In the lab, RbC2N3 (Pbcm) shows a volume of 18.06 Å³/atom (diffraction). When RbC2N3 (Pbcm) is calculated with PET-MAD-S 1.6 (machine-learned potential), the volume per atom is 18.0 Å3/atom.

When MoW (Imma) is calculated with DFT (PBEsol), the cell parameter a is 3.145 Å, the lattice parameter b is 4.447 Å, the c-axis length is 8.885 Å, the mass density is 14.96 g/cm^3, the mean NN distance is 2.720 Å and the separation of the closest pair of atoms is 2.720 Å.

We ran DFT (PBEsol) on P substituting for C in Si3CGe2 (I-4m2) (1 in 5) and found that its cell parameter a is 3.685 Å, its c-axis length is 15.50 Å, its average bond length at the dopant site (4 nearest neighbors) is 2.423 Å and its relative variation of the volume per atom is 3.457 %.

We ran RPBE on VMnO4 (Cmmm) and found that its formation enthalpy is -1.96 eV per atom.

When the Al2In2Sr(100) surface (Imm2) (d_slab = 4.7 Å) is calculated with DFT (PBE), the work function is 3.84 eV.

We ran DFT (r2SCAN) on ZnCa3F8 (Pm-3m) and found that its directionally averaged hole effective mass (harmonic mean) is 3.049 m0.

We ran DFT (PBEsol) on a neutral P vacancy in zinc-blende InP (F-43m) (32-atom cell) (remark: doubtful) and found that its total magnetization of the cell is 0.311 μB and its largest atomic spin magnetic moment is 0.013 μB.

We ran SevenNet-0 (machine-learned potential) on neutral interstitial Cd (Cd_i) in Cd4Te3Se (P-43m) (32-atom supercell, referenced to the pure elements) and found that its energy of formation is 0.77 eV.

When a neutral Cu-on-Al antisite (next to 12 Al) in CuAl7 (Cmmm) (32-atom cell, Cu-rich) is calculated with DFT (PBE), the energy of formation is -0.08 eV.

We ran DFT (PBE) on a two-dimensional (2D) nanosheet of ZrHfS4 (P2/m) (number of layers: 2) and found that its electron affinity (EA) is 5.39 eV.

When an Al-for-Cd substitution (AlCd) (next to 1 S and 3 Te) in Cd2STe (P3m1) (5.56% Al-doped) is calculated with PBE+D3(BJ), the calculated largest energy gap near the Fermi level is 0.266 eV and the calculated HOMO-LUMO energy gap ΔEHL is 0.000 eV.

When ZrHfSe3Te (Pm) is calculated with r²SCAN+rVV10, the calculated band gap Eg is 0.00 eV.

We ran DFT (PBE) on Al2NiCo (Cmcm) and found that its N(E) within ~0.2 eV of EF is 0.670 states/eV per atom, its spin polarization near EF is -11.93 % and its largest atomic spin magnetic moment is 0.319 μB.

We ran PBE+D3(BJ) on a P-for-Se substitution (PSe) in a sheet of Al2SeS (site fraction 1/9) and found that its largest atomic spin magnetic moment is 0.184 μB.

We ran PBE0@PBE on the (010) surface of Zn4S3Se (Cm) (7.7 Å film) and found that its calculated band gap Eg is 4.44 eV.

Measurements on bulk Ga2O3 (α (corundum), R-3c) find a smallest direct gap of 5.3 eV. When the alpha-Ga2O3(0001) surface (R-3c) (d_slab = 9.1 Å) is calculated with PBE0@PBE, the calculated lowest direct band-gap energy E_dir is 5.073 eV.